DFT results

| formula | symmetry | functional | remark | result | experiment |
|---|---|---|---|---|---|
| Ti2AlN | P63/mmc, no. 194 | optB88-vdW | - | cell length a 2.993 angstrom; unit-cell parameter c 13.591 angstrom | a = 2.999, c = 13.65 Å |
| SrAuSi3 | I4mm, no. 107 | optB88-vdW | - | cell length a 4.479 angstrom; unit-cell parameter c 9.902 angstrom | a = 4.409, c = 9.947 Å |
| Ag2MoI4O14 | C2/c, no. 15 | PBEsol | - | cell length a 12.205 angstrom; cell length b 5.665 angstrom; unit-cell parameter c 17.328 angstrom; β 98.66 deg | - |
| stannite-type copper zinc germanium selenide | - | BLYP | - | cell length a 5.780 angstrom; unit-cell parameter c 11.568 angstrom | a = 5.606 Å (reported as stannite, Cu/Zn disorder likely, X-ray diffraction) |
| NiO (nickel oxide) | Fm-3m, no. 225 | HSE06+D3 | D3 may have made this false | cell length a 4.154 angstrom | a = 4.181 Å (cubic, powder, 298 K, crystallite size 13.6 nm, X-ray diffraction) |
| rutile manganese(II) fluoride | P42/mnm, no. 136 | r2SCAN | - | cell length a 4.867 angstrom; unit-cell parameter c 3.294 angstrom | a = 4.873 Å (rutile) |
| hcp Y | P63/mmc | SCAN | - | cell length a 3.639 angstrom; unit-cell parameter c 5.865 angstrom | a = 3.648, c = 5.732 Å (hcp) |
| zircon-type LuVO4 | I41/amd | rev-vdW-DF2 | - | cell length a 7.048 angstrom; unit-cell parameter c 6.233 angstrom | a = 7.026, c = 6.231 Å (zircon) |
| γ-CuBr | F-43m | r2SCAN0 | - | cell length a 5.692 angstrom | a = 5.681 Å (zinc blende) |
| rock-salt lead selenide | Fm-3m, no. 225 | rev-vdW-DF2 | - | cell length a 6.165 angstrom | a = 6.125 Å (cubic) |
| Ba2ZnSi2O7 | C2/c, no. 15 | RPBE | - | cell length a 8.623 angstrom; cell length b 10.974 angstrom; unit-cell parameter c 8.642 angstrom; β 110.73 deg | - |
| 1T-titanium diselenide | P-3m1, no. 164 | r2SCANh | - | cell length a 3.567 angstrom; unit-cell parameter c 6.323 angstrom | a = 3.534 Å |
| cubic zinc sulfide | - | r2SCAN+D4 | - | cell length a 5.369 angstrom | a = 5.41 Å (cubic (c-ZnS)) |
| K2FeGe3Se8 | P21, no. 4 | PBEsol | - | cell length a 7.388 angstrom; cell length b 12.128 angstrom; unit-cell parameter c 17.442 angstrom; β 95.87 deg | - |
| NaNO2 (sodium nitrite) | Imm2, no. 44 | SCAN | - | cell length a 3.454 angstrom; cell length b 5.356 angstrom; unit-cell parameter c 5.478 angstrom | a = 3.665, b = 5.358, c = 5.67 Å (diffraction, on the paper's own axes) |
| Mn3Sn | P63/mmc, no. 194 | AM05 | - | cell length a 5.350 angstrom; unit-cell parameter c 4.265 angstrom | a = 5.67, c = 4.53 Å (diffraction) |
| η-TiNi3 | - | PBE+D3 | - | cell length a 5.042 angstrom; unit-cell parameter c 8.228 angstrom | a = 5.11, c = 8.3 Å (η, hexagonal) |
| Cr23C6 | Fm-3m | RPBE | - | cell length a 10.608 angstrom | a = 10.66 Å (face-centred cubic) |
| Cs2CuCl4 (cesium tetrachlorocuprate) | Pnma, no. 62 | MS2 | - | cell length a 9.861 angstrom; cell length b 7.673 angstrom; unit-cell parameter c 12.406 angstrom | a = 9.769, b = 7.607, c = 12.381 Å (diffraction, on the paper's own axes) |
| LiNb3O8 (lithium triniobate) | P21/c, no. 14 | PBE0 | - | cell length a 7.482 angstrom; cell length b 5.016 angstrom; unit-cell parameter c 15.314 angstrom; β 107.24 deg | a = 7.456 Å (powder X-ray diffraction, on the paper's own axes) |
| SrMg3SiN4 | I41/a, no. 88 | PBEsol | - | cell length a 11.516 angstrom; unit-cell parameter c 13.544 angstrom | a = 11.495, c = 13.512 Å (293 K, diffraction) |
| PdSe (palladium(II) selenide) | P42/mbc, no. 135 | r2SCANh | - | cell length a 11.648 angstrom; unit-cell parameter c 7.047 angstrom | a = 11.565, c = 6.998 Å (153 K, diffraction) |
| UO2 | Fm-3m | B3LYP | - | cell length a 5.523 angstrom | a = 5.468 Å |
| OsTe2 (osmium ditelluride) | Pa-3, no. 205 | BEEF-vdW | - | cell length a 6.501 angstrom | a = 6.382 Å (pyrite type) |
| K3Ta2AsS11 | Cc, no. 9 | r2SCAN+D4 | - | cell length a 14.357 angstrom; cell length b 12.500 angstrom; unit-cell parameter c 9.530 angstrom; β 100.14 deg | - |
| spinel cadmium indate | - | optB88-vdW | - | cell length a 9.274 angstrom | a = 9.167 Å (spinel) |
| cotunnite-type calcium hydride | Pnma, no. 62 | r2SCAN | - | cell length a 5.882 angstrom; cell length b 3.554 angstrom | a = 5.97, b = 3.602, c = 6.834 Å (150 K, diffraction, on the paper's own axes) |
| Cs3Cu2I5 | Pnma, no. 62 | MS2 | - | cell length a 10.264 angstrom; cell length b 11.735 angstrom; unit-cell parameter c 14.380 angstrom | a = 10.174, b = 11.653, c = 14.362 Å (diffraction, on the paper's own axes) |
| D022 tantalum trialuminide | I4/mmm, no. 139 | revPBE | - | cell length a 3.877 angstrom; unit-cell parameter c 8.602 angstrom | a = 3.84 Å (tI8) |
| orthorhombic holmium orthoferrite | - | PBE | - | cell length a 5.644 angstrom; cell length b 7.623 angstrom; unit-cell parameter c 5.260 angstrom | a = 5.283, b = 5.591, c = 7.61 Å (orthorhombic GdFeO3-type perovskite, 300 K, Pbnm setting, powder XRD, on the paper's own axes) |
| Cs2CdGe3Se8 | P212121, no. 19 | r2SCANh | - | cell length a 7.790 angstrom; cell length b 13.219 angstrom; unit-cell parameter c 17.928 angstrom | a = 7.705, b = 12.682, c = 17.821 Å (293 K, diffraction, on the paper's own axes) |
| AlB2-type scandium diboride | - | AM05 | - | cell length a 3.125 angstrom; unit-cell parameter c 3.480 angstrom | a = 3.146, c = 3.517 Å (AlB2 type) |